Calculated properties

- Y2PtSe in Cmcm: DFT-r2SCAN compression modulus 90 GPa
- NaP in P212121: DFT-r2SCAN compression modulus 30 GPa
- BaSrAgAu in Amm2: DFT-r2SCAN compression modulus 32 GPa
- Al5As2PSe3 in Pmm2: DFT-r2SCAN compression modulus 54 GPa
- TaRh2Cu in Fm-3m: DFT-r2SCAN compression modulus 249 GPa
- MnMoF6 in P-1: r²SCAN+U compression modulus 17 GPa
- La3CoGa in C2/m: DFT-r2SCAN compression modulus 40 GPa
- brucite (Mg(OH)2): r²SCAN+rVV10 compression modulus 61 GPa [experimental value: bulk modulus = 46 GPa (Brillouin scattering)]
- DyNi2B2 in C2/c: DFT-r2SCAN compression modulus 175 GPa
- TbNi2Si2 in I4/mmm: DFT-r2SCAN compression modulus 147 GPa
- AgSb2Se4 in C2/m: r²SCAN+rVV10 compression modulus 44 GPa
- LiPdCl4 in P-1: r²SCAN+rVV10 compression modulus 22 GPa
- La10Bi3Te3 in P-62m: r²SCAN+rVV10 compression modulus 57 GPa
- Sc5Sb2 in Cmcm: DFT-r2SCAN compression modulus 73 GPa
- Zn2Al7 in P-31m: DFT-r2SCAN compression modulus 91 GPa
- Co2NiPtAl4 in R-3m: DFT-r2SCAN compression modulus 177 GPa
- CaMg3Ga in P21/m: DFT-r2SCAN compression modulus 38 GPa
- CaMg2VF8 in Cmmm: r²SCAN+U compression modulus 96 GPa
- Y2BiSb in R-3m: r²SCAN+rVV10 compression modulus 63 GPa
- MgPt3O6 in Cmmm: DFT-r2SCAN compression modulus 212 GPa
- Sb2AsSe2 in C2/m: r²SCAN+rVV10 compression modulus 32 GPa
- CaAl2As2O7 in R32: DFT-r2SCAN compression modulus 75 GPa
- Ti5CO2N2 in R-3m: DFT-r2SCAN compression modulus 252 GPa
- VCrNiPt in Pmmm: DFT-r2SCAN compression modulus 182 GPa
- LaMg6In6 in Immm: DFT-r2SCAN compression modulus 47 GPa
- Ni2CuGe4 in R-3m: DFT-r2SCAN compression modulus 121 GPa
- La4GeAs2S in P2/m: r²SCAN+rVV10 compression modulus 70 GPa
- C24H28N2 in P-1: r²SCAN+rVV10 compression modulus 12 GPa
- V4Cr3Ni in Pmmm: DFT-r2SCAN compression modulus 146 GPa
- BaVSbO6 in P-31c: DFT-r2SCAN compression modulus 98 GPa
- SrMgGe3 in Cmcm: DFT-r2SCAN compression modulus 50 GPa
- Sr3Au2Si4 in C2/m: DFT-r2SCAN compression modulus 68 GPa